SevenNet-l3i5 (machine-learned potential) predicts that Ti4CrCN4 (I4mm) has a mean atomic volume of 10 Å3/atom.

r2SCAN predicts that LaNb2Al4 (I4/mmm) has a calculated energy gap of 0.0 eV.

r2SCAN predicts that CdLaAu2Zn2 (P-3m1) (+2.25% [11-20] uniaxial strain) has a mean atomic volume of 21 Å3/atom.

r2SCAN gives Ru3CuCo3 (R3m) a density of states within about 0.2 eV of the Fermi energy of 0.961 states/eV per atom, a spin polarisation near the Fermi level of 1.78 % and a maximum spin magnetic moment on a single atom of 2.040 Bohr magnetons.

PBEsol gives Cd2LaRh (Cmcm) a mean atomic volume of 22 Å3/atom.

PET-MAD-S 1.6 (machine-learned potential) predicts that V2SiAs2S2 (P-6m2) has an elastic stiffness c44 of 51.53 GPa, a Poisson's ratio (Hill) of 0.323, an aggregate compressional wave velocity VP of 5.645 km/s, a S-wave velocity of the polycrystalline material of 2.887 km/s and a Debye temperature from elastic constants of 369.1 K.

LDA gives ordered Sb0.5P0.5As2Al2 (R3m) a density of states within about 0.2 eV of the Fermi energy of 0.308 states/eV per atom.

optB88-vdW+U predicts that Mn3WO6 (R-3) (remark: not the ground state) has a maximum spin magnetic moment on a single atom of 4.598 Bohr magnetons and a median optical transition energy of 5.585 eV. Measurements on Mn3WO6 (Ni3TeO6-type, R3) find an ordered moment of 4.2 μB (for Mn, 5 K, neutron powder diffraction).